Simulation summary

Compound & Space group & System & Functional & Remark & Result & expt. \\
\hline
Ge$_{2}$S$_{5}$SbSc & P3m1 & isolated sheet, 1L & rev-vdW-DF2 & doubtful & EA 5.70 eV & - \\
Cu$_{5}$Lu & F-43m & neutral Cu$_{Lu}$ center, 24-atom supercell, Lu-rich conditions & PBE & - & E$_{f}$ 2.45 eV & - \\
Li$_{2}$S & I4/mmm & neutral V$_{Li}$ center, -1% biaxial (001) strain, 48-atom supercell, S-rich conditions & r2SCAN+D3(BJ) & doubtful: it includes the strain energy of another functional's geometry & E$_{f}$ 1.43 eV & - \\
rhombohedral MoS$_{2}$ & - & - & rev-vdW-DF2 & - & computed band-gap energy 0.85 eV & - \\
F$_{6}$NaP (001) surface & Fm-3m & film 3.9 angstroms in thickness & PBEsol & - & computed band-gap energy 7.17 eV & - \\
CeMgPd & P-62m & Sr$_{Ce}$ center, 11.1% Sr doping & PBEsol & - & a-axis length 7.498 Å; c-axis lattice parameter 4.063 Å; doped-site bond distance d$_{avg}$, averaged over the 11 nearest neighbours 3.275 Å; relative change in volume per atom 1.166 % & - \\
Ag$_{3}$Cu$_{3}$Sn$_{2}$ & Pmm2 & -0.75% biaxial strain in the (100) plane, indexed on the ordered cell & PBE & - & DOS near E$_{F}$ (about ±0.4 eV) 0.254 states/eV per atom & - \\
L10 CoPt (110) surface & P4/mmm & film 5.6 angstroms in thickness & revPBE & - & DOS near E$_{F}$ (about ±0.2 eV) 1.518 states/eV per atom; degree of spin polarisation around E$_{F}$ -67.89 %; largest local magnetic moment (spin contribution) 2.055 μ_B & - \\
β-cristobalite O$_{2}$Si & I-42d & - & non-SCC DFTB (tight binding) & - & V/N 14.1 A^3/atom & O2Si (P3221): volume = 12.55 Å³/atom (diffraction) \\
Fe$_{2}$KS$_{3}$ (110) surface & Cmcm & film 13.3 angstroms in thickness & r2SCAN & doubtful & surface energy 0.18 J/m2 & - \\
MoWN2 & P-6m2 & - & r2SCAN & - & V/N 10.2 A^3/atom & - \\
hexagonal TeZn (10-10) surface & P6$_{3}$mc & film 3.7 angstroms in thickness & PBEsol & - & mean nearest-neighbour (NN) spacing 2.558 Å; slab thickness between the outermost nuclei 1.874 Å; minimum distance between any two atoms 2.558 Å & - \\
zinc-blende CuCl & F-43m & (110) surface, 7.5 Å film & r2SCAN & - & computed band-gap energy 1.96 eV & bulk CuCl (F-43m): optical gap = 3.2 eV (Z3 exciton absorption) \\
GaAlO3 & R3 & N substituting for O (site 2 of 2), 1 in 24 & HSE06@PBE & doubtful & computed widest DOS gap near the Fermi level E$_{F}$ 2.784 eV & GaAlO3 (alloy, R-3c): band gap = 6.45 eV (film, XPS energy-loss onset) \\
β-GaS & P6$_{3}$/mmc & isolated sheet, 3 ML & HSE06@PBE & - & VBM depth below vacuum 6.32 eV & GaS (P63/mmc): ionisation energy = 6.5 eV (ultraviolet photoemission in ultrahigh vacuum) \\
Br$_{2}$CuO$_{2}$Sr$_{2}$ & I4/mmm & - & LDA & doubtful: it relaxed to a cell whose proportions differ from the given one's by over 8% & DOS near E$_{F}$ (about ±0.2 eV) 0.139 states/eV per atom & - \\
SSeTi & P3m1 & isolated sheet, 3 ML & revPBE & doubtful & vacuum work function 5.46 eV & - \\
Al$_{4}$GaInO$_{12}$Sc$_{2}$ & P-1 & - & PBE & - & average bond length from Ga to its 4 closest atoms 1.944 Å & - \\
LiInTe2 & P3m1 & (11-20) surface, 9.0 Å film & HSE06+D3(BJ) & - & VBM depth below vacuum 6.06 eV & - \\
Ge$_{3}$Pt$_{6}$Si & C2/m & - & PBEsol & - & V/N 15.7 A^3/atom & - \\
CsCl-type CuSc & - & - & PW91 & - & DOS near E$_{F}$ (about ±0.4 eV) 0.846 states/eV per atom & - \\
wurtzite SeZn & P6$_{3}$mc & - & HSE06@PBE & - & computed smallest direct gap 2.338 eV & band gap = 2.8 eV (wurtzite, 300 K, direct) \\
Al$_{2}$Li$_{3}$ & R-3m & - & PBE & - & formation energy -0.19 eV per atom & - \\
O$_{4}$WZn & C2/c & isolated sheet, 2 ML & r2SCAN+rVV10 & - & energy of cleavage 0.44 J/m2 & - \\
rhombohedral Bi (11-20) surface & - & film 6.8 angstroms in thickness & PBEsol & - & EA 4.33 eV & - \\
zinc-blende InAs & F-43m & - & MACE-MPA-0 (machine-learned potential) & - & isotropic shear modulus μ (Hill approximation) 20.47 GPa; VRH Young's modulus 54.36 GPa; elastic tensor component C$_{11}$ 67.76 GPa; elastic tensor component C$_{12}$ 44.92 GPa; elastic tensor component C$_{44}$ 30.26 GPa; isotropic Poisson ratio (VRH) 0.328 & shear modulus = 28 GPa, Young's modulus = 76 GPa (polycrystal), C11 = 83.29 GPa (zinc blende, 300 K), C12 = 45.26 GPa, C44 = 39.6 GPa, Poisson's ratio = 0.3 \\
BiIn$_{2}$ (11-20) surface & P6$_{3}$/mmc & film 8.3 angstroms in thickness & PET-OMat-S (machine-learned potential) & - & surface energy 0.28 J/m2 & - \\
Mo$_{2}$S$_{2}$Se$_{4}$W & Cm & isolated sheet, 2 ML & PBE+D3(BJ) & - & energy of cleavage 0.57 J/m2 & - \\
As$_{4}$Ca$_{3}$In$_{2}$ & Pnnm & - & PBE & - & computed band-gap energy 0.24 eV & - \\
InN$_{5}$Sc$_{2}$Y$_{2}$ (110) surface & I4/mmm & film 4.8 angstroms in thickness & PBE & - & surface energy 0.86 J/m2 & - \\
BiO$_{2}$SSc & P-6m2 & neutral Sc$_{Bi}$ center, 30-atom supercell & AM05 & - & computed widest DOS gap near the Fermi level E$_{F}$ 1.834 eV; computed HOMO-LUMO energy gap ΔE$_{HL}$ 1.834 eV & - \\
TiNbRu4Al2 & P4/mmm & Si substituting for Al (site 1 of 2), 1 in 8 & r2SCAN & - & DOS near E$_{F}$ (about ±0.4 eV) 0.533 states/eV per atom & - \\